Simulation summary

r2SCAN+rVV10 predicts that LiCrSi2O6 (C2/c) has a formation energy from the elements of -2.84 eV/atom.

r2SCAN meta-GGA gives K4BeMnS4 (P4_2/mmc) a formation energy from the elements of -1.27 eV/atom.

optB86b-vdW predicts that Sn2P2Se6 (C2/m) has a formation energy from the elements of -0.20 eV/atom.

r2SCAN meta-GGA gives Ti4Ta7C7F2 (P3m1) a magnetic moment per atom of 0.00 μB per atom.

DFT (PBE) gives V6AlP (Pm-3) a V/N of 13.1 Å^3/atom.

r2SCAN meta-GGA gives Cs2CuO2 (Ibam) a V/N of 22.5 Å^3/atom. Measurements on Cs2CuO2 (I4/mmm) find a volume of 23.03 Å³/atom (diffraction).

r2SCAN meta-GGA gives Hf3Ta3Ga2B (P-62m) (no spin) a density of 13.27 g/cm3, an E_coh per atom of 6.57 eV/atom and a density of states at the Fermi level of 0.251 per eV per atom.

GW (G0W0 from r2SCAN) predicts that spinel CdIn2Se4 has a calculated electronic band gap of 1.26 eV. Experimentally, CdIn2Se4 (phase not stated) has a band gap of 1.55 eV (298 K).

HSE06 hybrid DFT gives Li2SrMgF6 (P1) a calculated minimum direct band gap of 9.04 eV, a density of 3.08 g/cm3 and an energy relative to the most stable decomposition products of 59 meV atom⁻¹.

DFT (PBE) gives PdGa (P2_13) a V/N of 15.3 Å^3/atom. When PdGa (P213) is measured, the volume is 14.68 Å³/atom (295 K, diffraction).

r2SCAN+U predicts that Sr2Fe2O5 (I4/mmm) has a density of 5.04 g/cm3.

r2SCAN+D4 predicts that H2SiO (I-4) has a density of 1.58 g/cm3 and an energy relative to the most stable decomposition products of 62 meV atom⁻¹.

DFT (PBE) gives LiTi2B6 (P6/mmm) a formation energy from the elements of -0.69 eV/atom.

r2SCAN meta-GGA predicts that K2ZnP2 (Cmc2_1) has a V/N of 25.2 Å^3/atom.

r2SCAN+rVV10 predicts that LiMnGaAs2 (Pmmn) has a density of 4.65 g/cm3 and an E_coh per atom of 3.23 eV/atom.

HSE06 hybrid DFT gives LiPbF3 (R3c) a calculated electronic band gap of 5.57 eV.